beta-YDS [C2/m, #12]; DFT (PBEsol); electron band mass: 0.51 m₀
zinc-blende gallium(III) nitride [F-43m, #216], +2.25% uniaxial strain along [001]; DFT (PBE); electron band mass: 0.14 m₀ [experiment: unstrained GaN (zincblende, F-43m): electron mass = 0.15 m_e (band edge)]
tellurium-I, +2% biaxial strain in the (0001) plane; DFT (PBE) (remark: without LO-TO splitting); highest phonon wavenumber at q = 0 (without LO–TO splitting): 133 cm⁻¹ [experiment: unstrained Te (hexagonal (trigonal) tellurium, P3121): highest zone-centre phonon = 141.1 cm⁻¹ (Raman)]
cesium auride (CsAu) [Pm-3m, #221]; PBEsol+SOC; theoretical E_gap: 0.82 eV [experiment: optical gap = 2.6 eV (optical absorption)]
Si5CGe4 [R3m, #160], -1% uniaxial strain along [0001]; MACE-MPA-0 (machine-learned potential); volume per atom: 19.5 Å3/atom
ordered Sn0.25Ge0.75 [P6_3mc, #186], +1% biaxial strain in the (0001) plane, other dimensions held; MACE-MPA-0 (machine-learned potential); min. optical phonon freq. at Γ (imag. as negative): 41.79 cm⁻¹
vanadyl molybdate (VMoO5) [I4mm, #107]; optB88-vdW; electronic density of states near the Fermi level (within about 0.2 eV): 0.296 states/eV per atom
carbon (C) [Fd-3m, #227], at 6 GPa; DFT (PBEsol); theoretical direct band gap: 5.619 eV [experiment: C (diamond, Fd-3m) at ambient pressure: smallest direct gap = 7.2 eV (298 K)]
R-manganese dioxide; DFT-LDA (remark: not the ground state); total magnetic moment per atom: 1.00 Bohr magnetons per atom
ZnMgNF [P-6m2, #187], -3% biaxial strain in the (0001) plane; HSE06 hybrid DFT; theoretical direct band gap: 0.891 eV
Heusler InFeCo2; LDA (VWN); Fermi velocity averaged over the Fermi surface: 4.898 10⁵ m/s; maximum spin magnetic moment on a single atom: 2.812 Bohr magnetons
Zn3Be2S4Se [R3m, #160], +2.4% uniaxial strain along [11-20], other dimensions held; DFT (PBEsol); mean nearest-neighbour distance: 2.207 Å; minimum first-shell coordination distance d_min of Be: 2.088 Å; longest center-to-vertex distance in the Be coordination polyhedron: 2.279 Å
δ-tungsten mononitride [P-6m2, #187]; DFT-LDA; min. optical phonon freq. at Γ (imag. as negative): 488.0 cm⁻¹
ordered Hf0.5Ti0.5O2 [P-4m2, #115]; r2SCAN+SOC; min. optical phonon freq. at Γ (imag. as negative): -138.2 cm⁻¹
Sb2Se2Te, 2D sheet, +0.8% biaxial strain in its plane; PBE+D3(BJ); theoretical E_gap: 0.71 eV
GaAlN2 [P3m1], +0.75% biaxial strain in the (11-20) plane; DFT-LDA; electron band mass: 0.24 m₀